Calculations on a two-dimensional (2D) nanosheet of GaTlSeTe (R3m, no. 160) (layer count 2) with PBE+D3(BJ) yield a cleaving energy of 0.33 J/m².
With PBEsol, we obtain for the (010) face of Ga₂AsN (Cm, no. 8) (t_film = 10.7 Å) a γ_surf of 0.67 J/m².
With HSE06, we obtain for a two-dimensional (2D) nanosheet of copper monoiodide (CuI) (P3m1, no. 156) (layer count 2) an IP of 5.57 eV. Experiment gives CuI (F-43m) an ionisation energy of 6 eV (photoemission threshold).
With PET-OMat-S (machine-learned potential), we obtain for Ag replacing Cd in α-anhydrous cadmium sulfate (on 1 of 4 sublattice sites) a substitution energy E_sub of 2.89 eV.
Calculations on the (100) face of niobium diphosphide (NbP₂) (C2/m, no. 12) (t_film = 7.7 Å) with PBE (remark: doubtful: it includes the strain energy of another functional's geometry) yield a γ_surf of 2.15 J/m².
With PBE, we obtain for 4H-strontium manganese trioxide (remark: not the ground state) a largest on-site spin moment of 2.675 μ_B. Experimentally, SrMnO3 (Pm-3m) has an ordered moment of 2.6 μB (for Mn, 77 K, neutron diffraction).
With PBE, we obtain for P replacing O in titanium(IV) oxide (TiO₂) (P3₁21, no. 152) (on 1 of 18 sublattice sites) a total spin moment per cell of 1 μ_B and a largest on-site spin moment of 0.392 μ_B.
With PBE, we obtain for a neutral Si monovacancy (next to 1 Si and 3 Sn) in SnSi₂ (Cm, no. 8) (calculated in a cell of 30 atoms) a calculated ε(lowest unoccupied) − ε(highest occupied) of 0.000 eV.
Calculations on the (110) face of Ca₃BN₃ (P4/mmm, no. 123) (t_film = 7.5 Å) with PBEsol yield an E_vac − E_CBM of 2.08 eV.
Calculations on neutral In on the Ga site in GaInN₂ (P3m1, no. 156) (36-atom supercell, elemental reference states) with r2SCAN+D4 (remark: doubtful: it includes the strain energy of another functional's geometry) yield an E_form of 0.83 eV.
With revPBE, we obtain for N replacing C (site 4 of 5) in carborundum (SiC) (P3m1, no. 156) (on 1 of 20 sublattice sites) (remark: doubtful: it includes the strain energy of another functional's geometry) a substitution energy E_sub of -0.07 eV.
With PBE, we obtain for the (001) face of rutile germanium(IV) oxide (P4₂/mnm, no. 136) (t_film = 7.3 Å) an IP of 7.03 eV.
Calculations on the (001) face of Al₂Ga₂SiO₈ (C2/m, no. 12) (t_film = 7.5 Å) with PBEsol yield a γ_surf of 1.47 J/m².
With HSE06@PBE, we obtain for the (110) face of zinc blende magnesium selenide (F4̄3m, no. 216) (t_film = 12.6 Å) a calculated E_g of 3.67 eV. In the lab, bulk MgSe (zincblende, F-43m) shows a band gap of 4.0 eV.
Calculations on the (010) surface of ZrTaN2 (C2/m) (4.6 Å film) with LDA (remark: doubtful: it includes the strain energy of another functional's geometry) yield a γ_surf of 2.96 J/m².
With GFN1-xTB (tight binding), we obtain for Si₃Ge₅ (P4̄3m, no. 215) an incompressibility of 74 GPa.
Calculations on a two-dimensional (2D) nanosheet of BiSbSeTe₂ (Pm, no. 6) (layer count 2) with r2SCAN yield a calculated minimum direct energy gap of 0.561 eV.
With PBE, we obtain for NbTaMgO₆ (P4₂nm, no. 102) an atomic volume of 11.7 A^3/atom.
With HSE03, we obtain for the (110) surface of LiH (Fm-3m) (7.0 Å film) an IP of 4.66 eV.
With PET-OMAD-S (machine-learned potential), we obtain for In replacing Mg (site 1 of 2) in Zn₂Mg₃O₅ (I4/mmm, no. 139) (on 1 of 15 sublattice sites) a substitution energy E_sub of 4.17 eV.
Calculations on the (110) face of SnPbTe₂ (P4/mmm, no. 123) (t_film = 6.4 Å) with LAK (remark: doubtful: it includes the strain energy of another functional's geometry) yield a γ_surf of 0.12 J/m².
With PBEsol, we obtain for the (101̄0) face of ZrHfC₂ (R3̄m, no. 166) (t_film = 3.8 Å) a calculated minimum direct energy gap of 0.487 eV.
With rev-vdW-DF2, we obtain for a two-dimensional (2D) nanosheet of vanadium oxymonochloride (VOCl) (Pmmn, no. 59) (layer count 2) a vacuum work function of 5.37 eV.
Calculations on Ir₂FeMnLaAs₁₂ (P1̄, no. 2) with PBE yield an average distance d_avg from Fe to the 6 nearest atoms of 2.373 Å.
Calculations on the (010) face of InCuSSe (Cc, no. 9) (t_film = 12.2 Å) with MACE-MPA-0+D3(BJ) (machine-learned potential) yield a γ_surf of 0.61 J/m².
With PW91, we obtain for the (001) face of pyrite-type osmium(IV) sulfide (Pa3̄, no. 205) (t_film = 11.3 Å) (remark: doubtful: it includes the strain energy of another functional's geometry) a γ_surf of 1.32 J/m².
With PBE, we obtain for the (001) face of Mo₄Nb₃ (C2/m, no. 12) (t_film = 21.3 Å) an average nearest-neighbor distance of 2.725 Å, a slab thickness d between the centres of the outermost atoms of 19.94 Å and a shortest interatomic distance of 2.668 Å.
Calculations on the (101̄0) face of W₂Ta (P3̄m1, no. 164) (t_film = 3.9 Å) with EAM (force field) yield a γ_surf of 2.88 J/m².
With PBEsol, we obtain for GeSn₃Si₂N₈ (Pm, no. 6) an average distance d_avg from Si to the 4 nearest atoms of 1.770 Å and an average distance d_avg from Sn to the 4 nearest atoms of 2.014 Å.
With PET-OMAD-S (machine-learned potential), we obtain for Ge replacing Ga (site 2 of 3) in Ga₈CuY₂ (Cmmm, no. 65) (on 1 of 24 sublattice sites) a substitution energy E_sub of 0.03 eV.
With HSE06@PBE, we obtain for a neutral H vacancy in rock-salt RbH (Fm-3m) (32-atom cell) a calculated widest gap in the density of states around E_F of 2.612 eV, a calculated ε(lowest unoccupied) − ε(highest occupied) of 0.953 eV, a total spin moment per cell of 1 μ_B and a largest on-site spin moment of 0.015 μ_B. As measured, undoped RbH (Fm-3m) has a band gap of 4.91 eV (powder, optical transmission).
With PBE, we obtain for the (111) face of Sn₂Au (Fm3̄m, no. 225) (t_film = 15.3 Å) a vacuum work function of 4.06 eV.